Calculated properties

Calculations on CaSbO3 in #12 with DFT-HSE06 yield a calculated smallest direct gap of 2.963 eV, a shear modulus (Hill average) of 55.72 GPa, a Young's modulus (Hill average) of 148.5 GPa, a Poisson's ratio (Hill average) of 0.333, a longitudinal speed of sound in a polycrystal of 6.565 km/s and a transverse speed of sound in a polycrystal of 3.286 km/s.
Calculations on ordered Sc0.2In0.6Al0.2N in #44 with DFT-HSE06 yield a calculated smallest direct gap of 1.604 eV.
Calculations on tin monocarbide in #160 with DFT-HSE06 yield a calculated smallest direct gap of 1.699 eV.
With DFT-HSE06, we obtain for Ga3Al4As6Sb in #44 a calculated smallest direct gap of 1.560 eV.
In the lab, unstrained NaInO2 (R-3m) shows a band gap of 3.9 eV (powder). Calculations on sodium indate in #166 (-1.6% [1-100] uniaxial strain) with DFT-HSE06 yield a calculated smallest direct gap of 3.665 eV, an energy relative to the unstrained cell of 2.214 meV/atom and a uniaxial stress, positive in tension of -3.325 GPa.
With SOGGA11-X, we obtain for SrCaSCl2 in #10 a calculated smallest direct gap of 6.662 eV.
With HISS, we obtain for Ge13SiC2 in Cm (-3% uniaxial strain along [001], other dimensions held) (remark: doubtful: the k-points may have missed a band edge, or a crossing of bands) a calculated smallest direct gap of 0.158 eV.
With HSEsol, we obtain for ordered YSc0.5In0.5N2 in #25 a calculated smallest direct gap of 1.765 eV.
Calculations on Ga2SnGeO7 in Cm with DFT-HSE06 yield a calculated smallest direct gap of 3.859 eV.
With DFT-HSE06, we obtain for ordered Cs1.5K1.5Sb in #166 a calculated smallest direct gap of 0.166 eV.
Experiment gives unstrained UO3 (P21) a band gap of 2.17 eV (experimental value quoted from Idriss). With DFT-HSE06, we obtain for η-uranic oxide (applied [100]–[010] shear of +3.6%) a calculated smallest direct gap of 3.835 eV.
In the lab, Cs2SnBr4I2 (alloy, Fm-3m) shows an optical gap of 1.63 eV (film, UV-vis-NIR absorption edge). With DFT-HSE06, we obtain for Cs2SnBr4I2 in #139 a calculated smallest direct gap of 1.966 eV.
Calculations on CsNaPdSe2 in #44 with DFT-HSE06 yield a calculated smallest direct gap of 1.988 eV and a hole mass (harmonic mean over directions) of 0.695 m_e.
Calculations on Na3Cu3P2Se2S6 in P1 with optB88-vdW yield a calculated smallest direct gap of 1.835 eV.
Calculations on ordered CuAlSe1.75S0.25 in #44 with DFT-HSE06 yield a calculated smallest direct gap of 2.003 eV.
With CAM-B3LYP, we obtain for PdSeBr in C2/m (on the lattice of PdSBr) a calculated smallest direct gap of 4.945 eV.